compound & symmetry & system & method & remark & result & experiment \\
\hline
HfSiO$_4$ & Cmmm & (001)-plane biaxial strain: -3% & PBE & - & lowest optical phonon frequency at Γ (imaginary shown as negative) 110.2 cm^-1 & - \\
LiMnAs & P4/nmm & - & PBEsol & - & atomic volume 15 Å³/atom & - \\
rutile NbO$_2$ & P4$_2$/mnm & under an applied pressure of 3 GPa & r2SCAN & - & (V − V$_0$)/V$_0$ -1.144 % & - \\
ZnSe & P63mc & - & PBE & - & atomic volume 24 Å³/atom & ZnSe (F-43m): volume = 22.55 Å³/atom (diffraction) \\
Gd$_2$O$_3$ & P$\bar{4}$m2 & - & PBEsol & - & ΔE$_f$ -3.3 eV per atom & Gd2O3 (Ia-3): formation enthalpy = -1818 kJ/mol \\
TaRuIrCo & Pmmm & - & PBEsol & - & atomic volume 14 Å³/atom & - \\
NiPt & P$\bar{6}$m2 & - & PBE & - & net magnetization 0.5 μB/atom & Ni0.5Pt0.5 (alloy, Fm-3m): saturation moment per atom = 0.22 μB (average moment per atom) \\
InGa3TeSe3 & P3m1 & +1.2% shear strain between [1-100] and [11-20] & PBE+D3 & doubtful: the gap is so narrow that the bands may be inverted & hole eff. mass (directional harmonic avg.) 0.093 m_0 & - \\
IrRhCu$_6$ & P$\bar{6}$m2 & - & r2SCAN+SOC & - & density of states within about 0.2 eV of the Fermi energy 0.831 states/eV per atom & - \\
CTe$_3$O & Cm & - & LDA & - & density of states within about 0.2 eV of the Fermi energy 0.316 states/eV per atom & - \\
Sr$_2$CrReO$_6$ & Fm$\bar{3}$m & (111)-plane biaxial strain: -3.6% & PBE & doubtful & net magnetization 0.1 μB/atom & Sr2CrReO6 (Fm-3m): saturation moment per atom = 0.129 μB (film, magnetometry) \\
WGeSiO$_6$ & P2 & (001)-plane biaxial strain: -1% & PBE & - & longest Si–X distance (X = first-shell neighbor) 1.640 angstrom; strain component in the direction normal to (001) 0.756 % & - \\
Si2GeSn & Cm & -1.2% uniaxial strain along [100] & PBE & - & density of states within about 0.4 eV of the Fermi energy 0.113 states/eV per atom; strain energy 1.189 meV/atom; axial stress under uniaxial loading (tensile positive) -1.292 GPa & - \\
NiTe & R$\bar{3}$m & - & SevenNet-0 (machine-learned potential) & doubtful: it includes the strain energy of another functional's geometry & ΔE$_f$ -0.2 eV per atom & NiTe (NiAs type, P63/mmc): formation enthalpy = -8.52 kcal/mol (298 K) \\
GaBNAs & P$\bar{6}$m2 & - & LDA & - & hole eff. mass (directional harmonic avg.) 0.182 m_0 & - \\
ilmenite-type ZnSnO$_3$ & R$\bar{3}$ & - & SevenNet-l3i5 (machine-learned potential) & - & ΔE (vs. R32 phase) -9.67 meV/atom & - \\
ZrSi$_3$O$_8$ & P2/m & - & PBE & - & avg. NN distance at the Zr site (6 neighbors) 2.067 angstrom & - \\
WMoSe$_2$Te$_2$ & P3m1 & (0001)-plane biaxial strain: +1.5% & LDA & - & hole eff. mass (directional harmonic avg.) 0.920 m_0 & - \\
MgCdZn$_2$O$_4$ & Amm2 & (001)-plane biaxial strain: +2.4% & MACE-MPA-0+D3(BJ) (machine-learned potential) & - & strain energy 7.476 meV/atom; mean biaxial stress (tension positive) 3.628 GPa & - \\
TiTa$_2$NbN$_4$ & P2/m & - & MACE-MPA-0 (machine-learned potential) & without LO-TO splitting & highest optical phonon frequency at Γ 544 cm^-1 & - \\
LuAgS$_2$ & I4$_1$/amd & (100) plane strained biaxially by +1.6%, remaining dimensions unchanged & PET-OMat-S (machine-learned potential) & - & lowest optical phonon frequency at Γ (imaginary shown as negative) 11.69 cm^-1 & - \\
ScGa$_2$AlO$_6$ & R3 & +1.5% shear, axes [0001] and [11$\bar{2}$0] & PBE & - & average nearest-neighbor distance 1.942 angstrom; shortest Sc–neighbor distance in the first coordination shell 2.041 angstrom; longest Sc–X distance (X = first-shell neighbor) 2.214 angstrom & - \\
WHfS4 & P-6m2 & - & PBE+D3(BJ) & - & density ρ 7.047 g cm⁻³; average nearest-neighbor distance 2.478 angstrom; unit-cell parameter a 3.324 angstrom; unit-cell edge length c 12.08 angstrom; avg. NN distance at the Hf site (6 neighbors) 2.511 angstrom & - \\
Al3P2As & P-3m1 & +2% biaxial strain in the (0001) plane & LDA & - & density of states within about 0.2 eV of the Fermi energy 0.347 states/eV per atom & - \\